Calculated properties

Task: estimate the DFT-HSE06 result for Rb₂AgIrF₆ [Fm3̄m, cubic].
Answer: theoretical band-gap energy 3.6 eV

Task: estimate the DFT-PBEsol result for ordered PbS₀.₂₅Se₀.₇₅ [P4/mmm, tetragonal].
Answer: formation energy per atom -0.5 eV per atom

Q: What does DFT-r2SCAN give for Zn5S3SeTe [R3m]?
A: The unit-cell edge length a is 3.955 Å, the lattice parameter c is 48.47 Å, the density ρ is 4.778 g/cc, the ⟨dNN⟩ is 2.379 Å, the distance from selenium to the closest atom in its first coordination shell is 2.438 Å and the longest center-to-vertex distance in the Se coordination polyhedron is 2.456 Å.

Q: What does DFT-PBEsol give for AuZnAl₄ [I4₁/amd, tetragonal]?
A: The stiffness matrix element C33 is 140.1 GPa, the stiffness matrix element C44 is 67.94 GPa, the Hill-averaged Poisson ratio is 0.268, the longitudinal sound speed in the polycrystalline material is 5.328 km/s, the vt (polycrystal) is 2.998 km/s and the elastic-constant Debye temperature TD is 382.1 K.

Q: What does DFT-PBEsol give for YCuTeS [Cm, monoclinic]?
A: The formation energy per atom is -1.1 eV per atom.

Task: estimate the DFT-r2SCAN result for VFe2 [Immm] (remark: doubtful).
Answer: formation energy per atom -0.1 eV per atom

Q: What does DFT-PBEsol give for CsSr₂O₆I [R3, rhombohedral]?
A: The bulk modulus B is 61 GPa.

Q: What does DFT-PBEsol give for Y3Au2CuAl3 [P-62m]?
A: The room-temperature resistivity is 27 μΩ·cm.

Task: estimate the DFT-PBEsol result for SrHfV₂O₈ [P3̄m1, trigonal].
Answer: bulk modulus B 76 GPa

Task: estimate the PBEsol+SOC result for Pt₂Cu₃Ni₃ [Fmmm, orthorhombic].
Answer: theoretical band-gap energy 0.0 eV

Task: estimate the r2SCAN+rVV10 result for Rb₃Cu₂I₅ [Immm, orthorhombic].
Answer: reciprocal of the direction-averaged inverse hole effective mass 1.018 m0

Task: estimate the LAK result for Ta₂V₂Si₄Sb₃P [I4mm, tetragonal].
Answer: near-Fermi-level density of states (DOS, window half-width ≈ 0.4 eV) 0.236 states/eV per atom

Q: What does SOGGA give for YLaAl₄ [F4̄3m, cubic] (remark: without LO-TO splitting)?
A: The maximum zone-center phonon frequency (no LO-TO splitting) is 373 cm⁻¹.

Task: estimate the r2SCANh result for ordered Sn₀.₂₅Si₀.₇₅ [R3̄m, rhombohedral].
Answer: atomic volume 23 Å³ per atom

Q: What does r2SCAN-L give for MgZrNi₂ [Fm3̄m, cubic]?
A: The near-Fermi-level density of states (DOS, window half-width ≈ 0.2 eV) is 0.726 states/eV per atom and the average Fermi velocity is 4.550 10⁵ m/s.

Task: estimate the r2SCAN+D3(BJ) result for SrIn₂O₄ [Pnma, orthorhombic] (-3% biaxial strain in the (010) plane).
Answer: theoretical Eg (direct) 2.737 eV
In the lab, unstrained SrIn2O4 (tunnel structure, Pnma) shows a band gap of 3.6 eV.

Task: estimate the rVV10 result for PdPt2TeS5 [Cm].
Answer: near-Fermi-level density of states (DOS, window half-width ≈ 0.4 eV) 0.200 states/eV per atom, shear modulus (VRH average) 29.81 GPa, VRH-averaged elastic modulus E 72.96 GPa, highest Γ-point phonon frequency of the simulation cell 323.2 cm⁻¹, alloy formation enthalpy from the Cm parent compounds Pt₃TeS₅ and Pd₃TeS₅ -4.046 meV atom⁻¹ and Hill-averaged Poisson ratio 0.224

Q: What does MN15-L give for In₂AlP₂As [I4̄m2, tetragonal] (remark: doubtful)?
A: The electron effective mass m* is 0.14 m0.

Task: estimate the DFT-HSE06 result for Eu₂Bi₃ [Immm, orthorhombic].
Answer: formation energy per atom -0.8 eV per atom

Q: What does MACE-MPA-0 (machine-learned potential) give for Ta₂W₂Ti [I4mm, tetragonal]?
A: The atomic volume is 17 Å³ per atom.

Task: estimate the vdW-DF3-opt2 result for Sr2BaBN3 [P4/mmm].
Answer: formation energy per atom -1.0 eV per atom

Q: What does DFT-PBEsol give for Ba₂TiS₂Te₂ [I4/mmm, tetragonal]?
A: The stiffness matrix element C33 is 82.46 GPa, the stiffness matrix element C44 is 9.63 GPa, the Hill-averaged Poisson ratio is 0.311, the longitudinal sound speed in the polycrystalline material is 3.818 km/s, the vt (polycrystal) is 1.998 km/s and the elastic-constant Debye temperature TD is 218.5 K.

Q: What does PET-MAD-S 1.6 (machine-learned potential) give for Rb₂HfF₆ [P3̄m1, trigonal]?
A: The atomic volume is 17 Å³ per atom.
Experiment gives it a volume of 17.43 Å³/atom (diffraction).

Task: estimate the optB88-vdW result for ordered WSe₁.₅Te₀.₅ [P3m1, trigonal] (-1.5% biaxial strain in the (0001) plane).
Answer: strain energy Es 6.524 meV atom⁻¹ and average in-plane stress (tensile positive) -3.125 GPa

Task: estimate the r2SCAN+D3(BJ) result for AlInSbBi [Pmm2, orthorhombic] (-2.4% biaxial strain in the (010) plane, other dimensions held).
Answer: theoretical band-gap energy 0.2 eV

Task: estimate the DFT-r2SCAN result for MgZnHg₄Se₄Te₂ [Cm, monoclinic] (at 2 GPa).
Answer: longest center-to-vertex distance in the Zn coordination polyhedron 2.602 Å and volumetric strain -3.755 %

Q: What does PET-OMAD-S (machine-learned potential) give for Hg3PbSe4 [P-43m]?
A: The vt (polycrystal) is 0.836 km/s and the elastic-constant Debye temperature TD is 90.09 K.

Task: estimate the DFT-PBEsol result for TaW₂Mo [Immm, orthorhombic] (at 4 GPa).
Answer: near-Fermi-level density of states (DOS, window half-width ≈ 0.2 eV) 0.390 states/eV per atom and average Fermi velocity 7.985 10⁵ m/s

Task: estimate the DFT-HSE06 result for Ti₂NbSi₂ [P4/mbm, tetragonal] (+3% uniaxial strain along [110]).
Answer: near-Fermi-level density of states (DOS, window half-width ≈ 0.2 eV) 0.339 states/eV per atom, strain energy Es 12.14 meV atom⁻¹ and uniaxial stress σ (positive in tension) 8.345 GPa

Task: estimate the GW (G0W0 from HSE06) result for CdCN₂ [R3̄m, rhombohedral] (-0.5% biaxial strain in the (0001) plane).
Answer: theoretical Eg (direct) 4.285 eV

Q: What does DFT-r2SCAN give for PdPtH6 [R-3]?
A: The atomic volume is 9 Å³ per atom.

Task: estimate the DFT-PBEsol result for BaSrSn [F4̄3m, cubic].
Answer: shear modulus (VRH average) 11.88 GPa, VRH-averaged elastic modulus E 30.63 GPa, stiffness matrix element C11 46.39 GPa, stiffness matrix element C12 13.04 GPa and stiffness matrix element C44 9.45 GPa